Simulation summary

compound & symmetry & system & functional & remark & result & expt. \\
\hline
InGa2Sb3 & P3m1 & neutral Ga-on-In antisite, 24-atom cell, from the pure elements & PBE+D3(BJ) & doubtful: it includes the strain energy of another functional's geometry & defect formation enthalpy ΔH$_f$ -0.09 eV & - \\
ScInO$_3$ & R$\bar{3}$ & substitutional Sn on the In site (Sn$_{\mathrm{In}}$) (site 2 of 2), doped with 12.5% tin & DFT-r2SCAN & - & computed largest eigenvalue gap in the neighborhood of the Fermi level 3.253 eV; computed energy separation between the highest filled and lowest empty states 0.000 eV & - \\
Y$_9$ScIn$_2$N$_{12}$ & C2/m & - & PET-OMAD-S (machine-learned potential) & - & formation energy from the elements -1.55 eV per atom & - \\
ZrHfTiGeO$_8$ & Pm & - & revPBE & doubtful: it includes the strain energy of another functional's geometry & formation energy from the elements -2.65 eV per atom & - \\
Ca2Cd2SbAsI2 & Fmm2 & - & DFT-PBE & - & modulus of rigidity (Hill average) 3.78 GPa; E$_{Hill}$ 10.49 GPa; highest Γ-point phonon frequency of the simulation cell 217.8 cm^-1; ΔH$_{mix}$ relative to CaCdAsI (Pmm2) and CaCdSbI (Pmm2) -0.671 meV atom⁻¹; Hill-averaged Poisson ratio 0.389; longitudinal wave speed c$_L$ in a polycrystal 2.372 km s⁻¹ & - \\
HfSi$_2$N$_4$ & Cc & - & PET-OMat-S (machine-learned potential) & - & formation energy from the elements -1.17 eV per atom & - \\
B20 CoGe & P213 & neutral Ge-on-Co antisite, 32-atom cell & DFT-PBEsol & - & maximum host-atom displacement 0.174 Å & - \\
Na$_3$H$_6$VO$_7$ & R3 & neutral missing O atom (Va$_{\mathrm{O}}$) (4-fold site), 34-atom supercell, referenced to the pure elements & AM05 & doubtful: it includes the strain energy of another functional's geometry & defect formation enthalpy ΔH$_f$ 5.61 eV & - \\
AIS(100) surface & Pna2$_1$ & 10.5 Å thick film & DFT-r2SCAN & - & VBM depth below vacuum 5.93 eV & - \\
ScTaGe$_4$ & F222 & - & DFT-PBEsol & - & lowest optical phonon frequency at Γ (imaginary shown as negative) 89.41 cm^-1 & - \\
NaHg$_2$ & - & (10$\bar{1}$0)-cut slab, thickness ≈ 14 Å, In substituted for the outermost Hg & BLYP & - & work function φ 3.42 eV & - \\
ZrTiSiGe(010) surface & P2$_1$/m & 5.6 Å thick film & DFT-PBE & doubtful: it includes the strain energy of another functional's geometry & surface energy σ 1.63 J/m² & - \\
2H-lanthanum dibromide & - & 2D sheet, N = 3 layers & PBE+D3(BJ) & - & work function φ 4.04 eV & - \\
titanium & - & (0001)-cut slab, roughly 12 angstroms thick & DFT-PBEsol & - & work function φ 4.56 eV & - \\
InAl3O6 & R3 & Si substituting for Al (site 1 of 3), 1 in 12 & DFT-PBE & - & a 5.009 Å; c-axis lattice parameter 13.49 Å; average nearest-neighbor distance at the 6-coordinate dopant site 1.830 Å; change in cell volume per atom 0.404 % & - \\
TaNbSe$_2$Te$_2$ & P$\bar{6}$m2 & substitutional vanadium on the Nb site, 1 in every 4 substituted & PBE+D3(BJ) & - & substitution energy 0.68 eV & - \\
rock-salt CsBr & Fm-3m & - & DFT-HSE06 & - & computed band-gap energy 5.50 eV & CsBr (Pm-3m): band gap = 7.3 eV \\
AuIn$_2$ & - & (111)-cut slab, roughly 11 angstroms thick & DFT-r2SCAN & - & density of states within about 0.2 eV of the Fermi energy 0.419 states/eV per atom & - \\
SiGe & P1 & P substituting for Ge (site 6 of 6), 1 in 24 & GFN1-xTB (tight binding) & - & computed largest eigenvalue gap in the neighborhood of the Fermi level 0.306 eV; computed energy separation between the highest filled and lowest empty states 0.000 eV & Si0.5Ge0.5 (alloy, amorphous): optical gap = 1.43 eV (film, hydrogenated a-Si,Ge:H, about 50 at.% Ge, magnetron sputtered, Tauc plot) \\
Ni$_2$GeSi & P2$_1$ & - & DFT-PBE & - & mean atomic volume 12.4 Å^3/atom & - \\
InTe & Pnnm & - & PBEsol+D3(BJ) & doubtful: it includes the strain energy of another functional's geometry & formation energy from the elements -0.16 eV per atom & InTe (I4/mcm): formation enthalpy = -17.2 kcal/mol (298 K) \\
HgZnSeTe(11$\bar{2}$0) surface & P3m1 & 12.9 Å thick film & SCAN & - & CBM depth below vacuum 4.65 eV & - \\
PbSb2O6-type SrSb2O6 & P-31m & - & r2SCAN+rVV10 & - & second-order elastic constant C$_{44}$ 45.32 GPa; Hill-averaged Poisson ratio 0.290; longitudinal wave speed c$_L$ in a polycrystal 5.638 km s⁻¹; isotropic aggregate V$_S$ 3.064 km s⁻¹; θ$_D$ from the mean sound velocity 418.8 K & - \\
TiRuNiAl & P4mm & - & DFT-PBE & doubtful: it includes the strain energy of another functional's geometry & formation energy from the elements -0.64 eV per atom & - \\
Zr$_4$Ti$_4$N$_5$ & P$\bar{4}$m2 & substitutional vanadium on the Ti site (site 1 of 2), 1 in every 8 substituted & MACE-MPA-0 (machine-learned potential) & - & substitution energy 1.03 eV & - \\
rutile-type tungsten dioxide & - & - & DFT-r2SCAN & - & mean atomic volume 11.0 Å^3/atom & WO2 (P21/c): volume = 11.09 Å³/atom (diffraction) \\
CaBi$_2$(001) surface & Cmcm & 4.5 Å thick film & revPBE+D3(BJ) & - & work function φ 3.56 eV & - \\
Ca3NAs & Pnma & (001) surface, 6.7 Å film & DFT-PBEsol & - & VBM depth below vacuum 2.19 eV & - \\
As2S3 & C2/m & - & rev-vdW-DF2 & - & formation energy from the elements -0.24 eV per atom & As2S3 (amorphous): formation enthalpy = -66.9 kJ/mol (298.15 K) \\
SnSiGe$_2$(11$\bar{2}$0) surface & R3m & H-capped slab of thickness 4.2 Å & DFT-PBE & - & surface energy referenced to the bulk and molecular H$_2$ 0.250 J/m² & - \\
Li4SiGeO6 & Cm & - & DFT-PBE & - & mean atomic volume 10.6 Å^3/atom & - \\
HfSSe & P3m1 & 2D sheet, N = 5 layers & PBE+D3(BJ) & - & CBM depth below vacuum 5.10 eV & - \\